DFT results

Calculations on Rb2KTcO4 (rubidium potassium technetium oxide) [I-4] (at 2.5 GPa) with optB88-vdW yield an atomic volume of 18.6 Å3/atom. With PBEsol, we obtain for InGa2AlN2Sb2 [Pm] an atomic volume of 19.8 Å3/atom. Calculations on VTaGe4 (vanadium tantalum germanide) [C2/m] with LDA yield an atomic volume of 15.0 Å3/atom. With SevenNet-l3i5 (machine-learned potential), we obtain for CsKBe2Br6 (cesium potassium beryllium bromide) [Cm] (-1.5% biaxial strain in the (100) plane) an atomic volume of 34.4 Å3/atom. Calculations on intermetallic CoPtFe [Imm2] with PET-OMat-S (machine-learned potential) yield an atomic volume of 12.0 Å3/atom. With HSE12s, we obtain for ordered Ta0.5Nb0.5Cr2 [I-4m2] an atomic volume of 13.4 Å3/atom. Calculations on AlB3P3Sb [Cm] with LDA yield an atomic volume of 14.8 Å3/atom. Calculations on CdLa2O6Si [R-3] with r2SCAN yield an atomic volume of 12.3 Å3/atom. Experimentally, CsAlMo2O8 (P-3m1) has a volume of 17.87 Å³/atom (diffraction). With LC-ωPBE, we obtain for cesium aluminum molybdate (CsAlMo2O8) [P-3m1] an atomic volume of 18.4 Å3/atom. Calculations on NaLiZnS2 [P3m1] with WC yield an atomic volume of 18.0 Å3/atom. With PBEsol, we obtain for Sr2SnSiGe [Pm] an atomic volume of 26.7 Å3/atom. Calculations on Lu3GaN (lutetium gallium nitride) [Pm-3m] with r2SCAN yield an atomic volume of 19.2 Å3/atom. With LDA, we obtain for intermetallic ScMnNiPt [F-43m] an atomic volume of 14.3 Å3/atom. Calculations on Ag2CuAl [P4/mmm] with EAM (force field) (remark: doubtful: it relaxed to a cell whose proportions differ from the given one's by over 8%) yield an atomic volume of 15.8 Å3/atom. With r2SCAN+D3(BJ), we obtain for LaO2TeY [I4mm] an atomic volume of 20.5 Å3/atom. Calculations on ordered Zn0.5Cd0.5N6 [P1] with PET-OMAD-S+D3(BJ) (machine-learned potential) yield an atomic volume of 14.5 Å3/atom.